tetragonal BaTiO$_{3}$ by GW (G0W0 from PBE) => theoretical band gap 3.3 eV; vs observed: band gap = 3.3 eV (perovskite, approximate)
MgGeN$_{2}$ [P3m1] by DFT-PBE => theoretical band gap 0.3 eV; vs observed: MgGeN2 (Pna21): band gap = 4.28 eV (film, optical transmittance)
antifluorite K2Se [Fm-3m] by HSE06@PBE => theoretical band gap 3.0 eV
AgP2BiSe6, sheet, +1.5% biaxial strain in its plane by HSE06@PBE => theoretical band gap 2.3 eV
AlInO$_{3}$ [R3c], in the unit cell of ScInO$_{3}$ by DFT-HSE06 => theoretical band gap 3.1 eV
LiNbO$_{3}$ [C2/m] by DFT-PBEsol => theoretical band gap 3.6 eV; vs observed: LiNbO3 (R3c): optical gap = 3.78 eV
IrAl$_{2}$ [P4/mmm], +3% equibiaxial strain in (001), other strain components zero by DFT-PBEsol => theoretical band gap 0.0 eV
AgSn$_{2}$ [P6/mmm] by DFT-PBE => theoretical band gap 0.0 eV
AuInO$_{2}$ [P4mm] by DFT-PBE => theoretical band gap 0.0 eV
Na2FeCdAs2 [P-4m2], no spin by DFT-r2SCAN => theoretical band gap 0.0 eV
SnSSe, free-standing 2D crystal by DFT-HSE06 => theoretical band gap 1.6 eV
Al2NP [P3m1], at 10 GPa by PBE0 => theoretical band gap 1.2 eV
GaS, free-standing 2D crystal, in the unit cell of GaSe by rev-vdW-DF2 => theoretical band gap 1.2 eV
WSeTe [R3m] by HSE06@PBE => theoretical band gap 1.1 eV
GeP, free-standing 2D crystal, ε$_{biax}$ = +2.4% in plane by DFT-PBEsol => theoretical band gap 1.4 eV
CoRhAl$_{2}$ [P4/mmm] by DFT-r2SCAN => theoretical band gap 0.0 eV
CuRuMoNi [F-43m] by DFT-r2SCAN => theoretical band gap 0.0 eV
K$_{2}$Al$_{2}$SSe$_{3}$ [P3m1] by DFT-HSE06 => theoretical band gap 0.7 eV
SnO$_{2}$ [P6$_{2}$22] by HSE06@PBE => theoretical band gap 3.8 eV; vs observed: SnO2 (rutile, P42/mnm): band gap = 3.8 eV (powder, UV-vis-NIR diffuse reflectance)
C15 YRh$_{2}$ by rev-vdW-DF2 => theoretical band gap 0.0 eV
CuCrNI [R3m], at 2 GPa by DFT (LDA) (remark: not the ground state) => theoretical band gap 0.0 eV
CdPbO$_{2}$ [P4mm], at 1 GPa by rSCAN => theoretical band gap 1.8 eV
ZrMoN$_{2}$ [P-6m2], biaxially strained by +3% in the (0001) plane by DFT-r2SCAN => theoretical band gap 0.0 eV
cubic PbZrO3 [Pm-3m] by HSEsol => theoretical band gap 3.4 eV